Simulation summary

According to SCAN, B20 PdAl has a density of electronic states g(E) within roughly 0.2 eV on either side of the Fermi level of 0.253 states/eV per atom. At the DFT (PBEsol) level, BaNiGa (space group P63/mmc) shows a product of resistivity and electron mean free path along the c direction of 16.20 10⁻¹⁶ Ω m². According to HSE06+D3(BJ), trigonal TaZrS$_{3}$Te (space group P3m1) has a bulk elastic modulus of 57 GPa. At the optB88-vdW level, tetragonal Sc$_{3}$TiIn$_{4}$ (space group I4/mmm) shows a magnetic moment per atom of 0.19 μB/atom. At the MACE-MPA-0 (machine-learned potential) level, Ag4O3 (space group I41/amd) shows a volume per atom of 16.9 Å³/atom. According to PET-MAD-S 1.6+D3(BJ) (machine-learned potential), FrCsPb2F6 (space group Fm-3m) has a Debye temperature derived from elastic moduli of 192.9 K. According to HSE06 hybrid DFT, hexagonal Li$_{5}$Pt (space group P$\bar{6}$2m) has a bulk elastic modulus of 32 GPa. According to DFT (PBEsol), orthorhombic Mo$_{2}$RhIr (space group Pmmm) has a density of 14.02 g/cm³, a ⟨d$_{NN}$⟩ of 2.722 Å, a cell parameter a of 2.730 Å, a cell parameter along the b axis of 3.873 Å, a c-axis lattice parameter of 5.456 Å and an avg. NN distance at the Ir site (12 neighbors) of 2.730 Å. At the HSE06+BSE level, trigonal BaMgAg$_{2}$V$_{2}$O$_{8}$ (space group P$\bar{3}$) (+2.25% uniaxial strain along [1-100]) shows an exciton binding energy (lowest direct state) of 0.948 eV, a spectral position of the lowest-energy bright exciton of 3.737 eV and an index of refraction at 589 nm (excitons included) of 2.164. According to DFT (PBEsol), trigonal KLaSrF$_{6}$ (space group P3) has a density of 4.680 g/cm³, a ⟨d$_{NN}$⟩ of 2.460 Å, a cell parameter a of 6.435 Å, a c-axis lattice parameter of 3.755 Å and an avg. NN distance at the Sr site (9 neighbors) of 2.554 Å. At the r2SCAN meta-GGA level, tetragonal bismuth niobate (space group I4$_{1}$/a) shows an E$_{form}$ of -2.28 eV per atom. At the HSE03 level, tetragonal PdCu$_{3}$ (space group I4/mmm) shows a density of electronic states g(E) within roughly 0.2 eV on either side of the Fermi level of 0.248 states/eV per atom and a mean Fermi speed of 10.45 10⁵ m/s. At the MACE-MPA-0 (machine-learned potential) level, tetragonal RbCuO (space group I4/mmm) shows a volume per atom of 23.0 Å³/atom. In the lab, it shows a volume of 22.04 Å³/atom (diffraction). At the EAM (force field) level, rhombohedral Ta$_{2}$Fe$_{3}$Ni (space group R$\bar{3}$m) shows a bulk elastic modulus of 211 GPa. At the LAK level, tetragonal PtNi$_{2}$Ga (space group P4/mmm) shows a density of electronic states g(E) within roughly 0.2 eV on either side of the Fermi level of 0.419 states/eV per atom, a mean Fermi speed of 3.683 10⁵ m/s, a spin polarization around the Fermi energy of -46.38 % and a largest local magnetic moment (spin contribution) of 0.606 μB. According to rev-vdW-DF2, hexagonal ZrSSe (space group P6$_{3}$mc) has a volume per atom of 24.3 Å³/atom. At the optB86b-vdW level, monoclinic K$_{2}$ScSbTe$_{4}$ (space group P2/m) shows a hole effective mass (harmonic mean over directions) of 0.552 m_0. At the SCAN+rVV10 level, cubic Rb$_{2}$AuI (space group Fm$\bar{3}$m) shows an E$_{form}$ of -1.08 eV per atom. According to r2SCAN+D3(BJ), tetragonal CsRbK$_{2}$Se$_{2}$ (space group P4mm) has a min. optical phonon freq. at Γ (imag. as negative) of 42.16 cm-1, an average electronic part of the relative permittivity of 3.448, a zero-frequency electronic refractive index (directional average) of 1.857 and a refractive index difference n$_{e}$ − n$_{o}$ of 0.035. According to r2SCAN+D3(BJ)+SOC, orthorhombic Ba$_{3}$Ti$_{2}$O$_{7}$ (space group Fmm2) (-2.25% uniaxial strain along [010]) has an E$_{strain}$ of 3.918 meV atom⁻¹ and a σ (uniaxial, tension positive) of -3.961 GPa. According to HSE06 hybrid DFT, tetragonal BeCdSe$_{2}$ (space group P$\bar{4}$m2) (+0.5% biaxial strain in the (001) plane) has a calculated energy gap of 2.51 eV. According to r2SCAN meta-GGA, monoclinic Ca$_{2}$AlGaTa$_{2}$O$_{10}$ (space group C2) has a total (electronic + ionic) dielectric constant of 28.1. At the rVV10 level, trigonal HfZrPtSe$_{6}$ (space group P3m1) shows a volume per atom of 24.7 Å³/atom. According to WC, trigonal LaInAlGe$_{2}$ (space group P3m1) has a volume per atom of 23.8 Å³/atom. At the r2SCAN+SOC level, Sc3Au (space group Pm-3n) shows an E$_{form}$ of -0.42 eV per atom. At the DFT (PBEsol) level, CuRh2RuTa8 (space group I4/mmm) (with the lattice vectors of Zr8CuRuRh2) shows a density of electronic states g(E) within roughly 0.4 eV on either side of the Fermi level of 1.151 states/eV per atom. According to PET-MAD-S 1.6 (machine-learned potential), orthorhombic InGa$_{3}$PSb$_{2}$As (space group Pmm2) has a bulk elastic modulus of 55 GPa. According to DFT (PBEsol), tetragonal gallium niobate (space group I$\bar{4}$) (remark: doubtful) has an isotropic aggregate V$_{P}$ of 5.637 km s⁻¹. According to DFT (PBEsol), orthorhombic AuAg (space group Pmma) has an electron-phonon coupling constant λ of 0.160 and an electron mean free path at 300 K of 36.59 nm. According to r2SCAN meta-GGA, hexagonal Ru$_{5}$Ni (space group P$\bar{6}$m2) (at 5 GPa) has a volume per atom of 12.9 Å³/atom. According to DFT (PBEsol), trigonal Sn$_{4}$Ge$_{7}$C (space group P3m1) has a min. optical phonon freq. at Γ (imag. as negative) of 24.83 cm-1. At the r2SCAN+SOC level, tetragonal Ca$_{2}$ZnGa$_{3}$Al$_{4}$ (space group P$\bar{4}$m2) shows an E$_{form}$ of -0.37 eV per atom.